Formula & Space group & System & Method & Remark & ω$_{max}$(Γ) [1/cm] & expt. \\
\hline
HfPd5 & Cmmm & - & DFT-PBEsol & without LO-TO splitting & 207 & - \\
orthorhombic Ba$_{3}$TaN$_{3}$ & Cmcm & - & DFT-r2SCAN & without LO-TO splitting & 770 & - \\
Cu3Au-type Pt$_{3}$Sn & - & biaxially strained by +1% in the (111) plane & DFT-r2SCAN & without LO-TO splitting & 168 & - \\
tetragonal CsKRb$_{2}$Ag$_{4}$Te$_{4}$ & I4mm & - & DFT-PBEsol & without LO-TO splitting & 134 & - \\
hexagonal AlCu & P6/mmm & - & EAM (force field) & without LO-TO splitting & 377 & - \\
orthorhombic NbCo$_{2}$ & Immm & - & PET-OMat-S (machine-learned potential) & without LO-TO splitting & 221 & - \\
CaO2 & Cmcm & - & DFT-PBEsol & without LO-TO splitting & 898 & - \\
monoclinic KAgH$_{2}$ & C2/m & - & DFT-PBEsol & without LO-TO splitting & 1211 & - \\
MnHfF6 & R-3 & - & DFT-r2SCAN & doubtful: the cell may not be fully relaxed; without LO-TO splitting & 653 & - \\
rhombohedral TiTa$_{4}$ & R$\bar{3}$m & biaxially strained by -3.6% in the (0001) plane & DFT-HSE06 & without LO-TO splitting & 179 & - \\
Ti2NbZn & I4/mmm & - & PET-OMat-S (machine-learned potential) & without LO-TO splitting & 268 & - \\
orthorhombic Nb$_{5}$Ag & Cmmm & uniaxially strained by -3% along [100] & DFT-r2SCAN & without LO-TO splitting & 234 & - \\
3R-MoS$_{2}$ & - & uniaxial [1$\bar{1}$00] strain of +2%, laterally clamped & rVV10 & without LO-TO splitting & 435 & unstrained MoS2 (P63/mmc): highest zone-centre phonon = 470 cm⁻¹ (300 K, infrared reflectivity) \\
monoclinic AgHgPO$_{4}$ & Pc & - & DFT-r2SCAN & without LO-TO splitting & 1060 & - \\
Y2CuAl3 & Cm & - & MACE-MPA-0 (machine-learned potential) & without LO-TO splitting & 320 & - \\
trigonal Ga$_{5}$InN$_{6}$ & P3m1 & - & DFT-r2SCAN & without LO-TO splitting & 741 & - \\